| Formula | Space group | Case | measured | Method | Remark | Highest phonon wavenumber at q = 0 (without LO–TO splitting) [cm^-1] |
|---|---|---|---|---|---|---|
| BiSbSTe2 | - | two-dimensional (2D) nanosheet, +1.5% biaxial strain in its plane | - | PBEsol | without LO-TO splitting | 225 |
| Na2MgSn | P63/mmc | +3% biaxial strain in the (0001) plane, other dimensions held | - | PET-OMat-S (machine-learned potential) | without LO-TO splitting | 200 |
| NaCl-type ScBi | - | - | - | r2SCAN | without LO-TO splitting | 189 |
| rock-salt TiC | - | at 3 GPa | - | PBEsol | without LO-TO splitting | 553 |
| Ga4PAs2Sb | R3m | - | - | PET-MAD-S 1.6 (machine-learned potential) | without LO-TO splitting | 353 |
| CuInSe2 | P-4m2 | +3% uniaxial strain along [001], other dimensions held | unstrained CuInSe2 (I-42d): highest zone-centre phonon = 212 cm⁻¹ (unpolarised far-infrared reflectivity) | optB88-vdW | without LO-TO splitting | 194 |
| BiSbTe2 | P3m1 | -3.6% biaxial strain in the (0001) plane, other dimensions held | - | MACE-MPA-0+D3(BJ) (machine-learned potential) | without LO-TO splitting | 178 |
| Ga2B3N3Sb2 | Cm | - | - | PET-MAD-S 1.6 (machine-learned potential) | without LO-TO splitting | 1020 |
| SnSiC2 | P63mc | -0.8% biaxial strain in the (0001) plane | - | PBE | without LO-TO splitting | 862 |
| Mg2CdZn3O6 | R3 | -1.2% uniaxial strain along [0001] | - | PET-OMat-S (machine-learned potential) | without LO-TO splitting | 567 |
| GaAs | - | - | highest zone-centre phonon = 269 cm⁻¹ (far-infrared ellipsometry) | GFN1-xTB (tight binding) | without LO-TO splitting | 213 |
| Sr2AuCrO4 | P4/mmm | - | - | PET-OMat-S (machine-learned potential) | not the ground state; without LO-TO splitting | 575 |
| cubic PbZrO3 | Pm-3m | - | - | PBE+rVV10L | without LO-TO splitting | 537 |
| SiGe | Cm | -0.8% biaxial strain in the (010) plane | Si0.5Ge0.5 (diamond-type random alloy, Fd-3m): highest zone-centre phonon = 490 cm⁻¹ (film, 300 K, Raman scattering) | Tersoff (force field) | without LO-TO splitting | 521 |
| Ga2AlAs3 | P3m1 | -1.5% biaxial strain in the (0001) plane | - | PBEsol | without LO-TO splitting | 369 |
| ZrNb3O8 | Pmmm | - | - | MACE-MPA-0 (machine-learned potential) | without LO-TO splitting | 561 |
| Hf7ZrN8 | P-6m2 | - | - | MACE-MPA-0 (machine-learned potential) | without LO-TO splitting | 587 |
| GaAl2Sb3 | I-4m2 | +1% uniaxial strain along [001] | - | PBEsol | without LO-TO splitting | 334 |
| Sb2SSeTe | R3m | - | - | PET-MAD-S 1.6+D3(BJ) (machine-learned potential) | without LO-TO splitting | 210 |
| w-BN | - | +2.4% biaxial strain in the (0001) plane | unstrained BN (hexagonal, AA' stacking, P63/mmc): highest zone-centre phonon = 1366 cm⁻¹ (Raman spectroscopy) | non-SCC DFTB (tight binding) | without LO-TO splitting | 929 |
| fluorite-type SiO2 | Fm-3m | - | SiO2 (P42/mnm): highest zone-centre phonon = 966.2 cm⁻¹ (Raman) | PBE | without LO-TO splitting | 602 |
| Li3As | P6/mmm | - | - | PBEsol | without LO-TO splitting | 505 |
| WS2 | P63/mmc | +2% biaxial strain in the (0001) plane | WS2 (P63/mmc): highest zone-centre phonon = 438 cm⁻¹ (at 300 K, by infrared reflectance, on a pressed pellet) | PET-OMat-S+D3(BJ) (machine-learned potential) | without LO-TO splitting | 430 |
| In2AlAs2Sb | Imm2 | - | - | PET-OMAD-S (machine-learned potential) | without LO-TO splitting | 324 |
| TaNb2C3 | R32 | +3% uniaxial strain along [0001] | - | revPBE | without LO-TO splitting | 490 |
| Nb2S5 | P2/m | - | - | PBE | without LO-TO splitting | 383 |
| perovskite KTaO3 | - | - | highest zone-centre phonon = 543 cm⁻¹ (powder, 300 K, infrared reflectivity) | PBE | without LO-TO splitting | 506 |
| TaNbC2 | P4/mmm | - | - | PBE | without LO-TO splitting | 593 |
| B1 HfC | - | -2.4% biaxial strain in the (001) plane, other dimensions held | - | PET-OMat-S (machine-learned potential) | without LO-TO splitting | 452 |
| Cs2WI6 | Fm-3m | - | - | MACE-MPA-0 (machine-learned potential) | without LO-TO splitting | 140 |
| Sn2GeSe6 | P-31m | +2.4% biaxial strain in the (0001) plane, other dimensions held | - | rev-vdW-DF2 | without LO-TO splitting | 236 |
| HfSiC2 | P-4m2 | - | - | PBE | without LO-TO splitting | 735 |